Calculated properties

| Crystal | Symmetry | System | Method | Remark | Result | expt. |
|---|---|---|---|---|---|---|
| orthorhombic copper zinc silicon sulfide | Pnma | phosphorus on the sulfur site | the study of a defect (r²SCAN, against HSE06's band edges, with one trapped carrier's self-interaction removed) | - | defect formation energy E_f (EF at midgap, most favorable chemical potentials) 0.44 eV | - |
| WSe2: monolayer WSe2 with 1 Au, 1 F and 2 W added, and 3 Se removed, structure c1a727 | - | - | r²SCAN | - | relative energy (starting structure = 0) -0.63 eV | - |
| tetragonal CuEuTeF | P4/nmm | - | r²SCAN | - | enthalpy of formation -2.1 eV atom⁻¹ | - |
| monoclinic Ca3Tl2O6 | C2 | - | r²SCAN | - | net magnetization 0.0 μ_B/atom | - |
| CuAcO2 | Pnma | (100) surface | r²SCAN+rVV10 | - | VBM depth below vacuum 3.8 eV | - |
| orthorhombic NiCoY | Imma | - | r²SCAN | - | net magnetization 0.0 μ_B/atom | - |
| doped Si layer (d = 40 nm, N_P = 4.6×10²⁰ cm⁻³) on a substrate with N_In = 1×10¹⁸ cm⁻³ after t = 0.0011 s at T = 1125 °C | - | - | r²SCAN solubility by mass action in a pair-diffusion simulation | - | electrically active surface concentration 23.0 10¹⁹ cm⁻³ | - |
| monoclinic GaNaF4 | C2/m | metal: Na | r²SCAN | - | reductive stability limit versus sodium metal 2.29 V; Na capacity of the first reduction step 159 mAh/g; upper limit of the electrochemical stability window vs. Na 6.27 V; Qox (first step, Na extraction) 159 mAh/g | - |
| rhombohedral magnesium orthoborate | R-3c | - | r²SCAN | - | density 3.12 g/cm^3; decomposition energy (negative if stable) 172 meV per atom; cohesive energy 5.85 eV atom⁻¹ | Mg3(BO3)2 (kotoite, Pnnm): density = 3.1 g/cm³ (natural mineral) |
| zinc-doped GaSb with a dopant concentration of 10^20.53 cm⁻³, grown at 700 °C with anion share 0.5 and a hydrogen partial pressure of 10^0 bar | - | - | r²SCAN | in holes, at the solubility limit | doping limit in cm⁻³ (log10) 20.72 | - |
| Si: the Si(001) surface with 1 As, 2 Cl and 2 H added, structure fd1fd5 | - | - | PBEsol | - | relative energy (starting structure = 0) -0.20 eV | - |
| hexagonal Hf4NS | P-6m2 | - | r²SCAN | - | net magnetization 0.1 μ_B/atom | - |
| orthorhombic thorium diselenide | Pnma | (001) face | r²SCAN+rVV10 | - | specific surface energy 0.8 J m⁻² | - |
| ruthenium (0001) surface after addition of 1 F and 2 H (geometry 96262a) | - | - | PBEsol | - | relative energy (starting structure = 0) -3.73 eV | - |
| CoTh2N3 | Immm | - | HSE | - | computed bandgap energy 0.0 eV | - |
| tetragonal AlInS3 | I41/amd | - | r²SCAN | - | net magnetization 0.0 μ_B/atom | - |
| tetragonal lithium metaborate | I-42d | - | HSE | - | computed bandgap energy 9.2 eV | LiBO2 (P21/c): optical gap = 7.56 eV (vacuum-UV transmission cutoff) |
| Cd in GaN | - | - | HSE06 momentum matrix elements and transition energies | - | radiative capture coefficient for electrons 0.924 10⁻¹³ cm³/s | - |
| monoclinic CaSbO2I | P21/m | - | r²SCAN | - | electronic dielectric permittivity εel (r2SCAN meta-GGA) 4.37 | - |
| cubic AlBiBa2O6 | Fm-3m | - | r²SCAN+rVV10 | - | volume per atom 13 Å^3/atom | - |
| cubic PdRb2H6 | Fm-3m | - | r²SCAN | - | enthalpy of formation -0.3 eV atom⁻¹ | - |
| monoclinic Cu3I2Cl | C2/m | - | r²SCAN+rVV10 | - | computed minimum direct band gap 1.98 eV | - |
| tetragonal Ga3PdLa | I4mm | - | r²SCAN | - | density 7.54 g/cm^3; decomposition energy (negative if stable) 19 meV per atom; cohesive energy 4.11 eV atom⁻¹; DOS at EF 0.41 per eV per atom | - |
| 1.4 µm thick Al4AsSb3 layer with a doping concentration of 2.2 × 10¹⁶ cm⁻³ | - | - | GGA-PBEsol | - | ΔE vs. binaries 23.0 meV per atom | - |
| triclinic bismuth chloride | P-1 | - | HSE06+D3 | - | enthalpy of formation -1.1 eV atom⁻¹ | BiCl3 (phase not stated): formation enthalpy = -379 kJ/mol, or -0.982 eV/atom (298 K) |
| rhombohedral aluminum arsenite | R-3 | - | HSE06+D3 | - | enthalpy of formation -2.2 eV atom⁻¹ | - |
| monoclinic NbTaCsS4 | P21/m | (101) face | r²SCAN | - | specific surface energy 0.3 J m⁻² | - |
| grossite calcium dialuminate | - | gap: HSE06, wavelength: 589, thickness: 500 | r²SCAN+rVV10 with independent particles and HSE06's gap, at 589 nm | - | index of refraction at λ = 589 nm (if hν is below the direct bandgap) 1.62; double refraction at 589 nm (if that is longer than the direct-gap wavelength) 0.022 | - |
| 0.7 µm of GaP, doped to 1e15 cm⁻³ | - | - | GGA-PBEsol | - | ΔE vs. binaries 0.0 meV per atom | - |
| Zn2TaN3 | Cmc21 | (100) surface | r²SCAN+rVV10 | - | E_vac − E_VBM (semilocal DFT) 5.86 eV; semilocal EA 3.15 eV | - |
| tetragonal Co2AcAs2 | I4/mmm | - | r²SCAN | the magnetic order is undecided | site magnetic moment (max.) 1.01 Bohr magnetons; spontaneous magnetization 0.25 T; magnitude of the spin polarization at the Fermi level 14 %; min(E_non-FM) − EFM 2.4 meV per magnetic atom | - |
| TlAsSe2 | P21 | - | HSE | - | computed minimum direct band gap 1.82 eV | - |